Formula, Space group, System, Functional, Remark, Volume [Å³ per atom], measured
Zn6PAs3, R-3m, -, DFT-PBEsol, -, 19.4, -
rutile-type tantalum(IV) oxide, -, -, MACE-MPA-0 (machine-learned potential), -, 12.0, TaO2 (I41/a): volume = 11.31 Å³/atom (diffraction)
Hf2Nb2Mo2C5, Cm, -1.6% biaxial strain in the (001) plane, PET-MAD-S 1.6 (machine-learned potential), -, 12.0, -
Hf₅GaSn₃, P6₃/mcm, -1% [11̄00] uniaxial strain, DFT-PBEsol, -, 20.1, -
TiPdAlAs, Pmn21, +1.6% uniaxial strain along [010], DFT-PBE, -, 17.2, -
Ga₃Li, Pm3̄m, biaxially strained by -2.4% in the (111) plane, DFT-PBEsol, -, 15.5, -
ordered Ga₀.₅Al₀.₅P, P3m1, P = 8 GPa, GFN1-xTB (tight binding), -, 20.0, -
SrAl₂HfO₆, Imm2, biaxially strained by -1.6% in the (001) plane, DFT-PBE, -, 10.4, -
LaYAl2O6, P4/mmm, -, SevenNet-l3i5+D3(BJ) (machine-learned potential), -, 10.5, -
AlIn₅SbAs₅, Pm, -, DFT-PBEsol, -, 28.3, -
PtSi, P63mc, -, PET-OMat-S (machine-learned potential), doubtful: it relaxed to a cell whose proportions differ from the given one's by over 8%, 19.0, PtSi (Pnma): volume = 14.95 Å³/atom (diffraction)
In₃Al₂BN₆, Cm, -, DFT-PBE, -, 12.3, -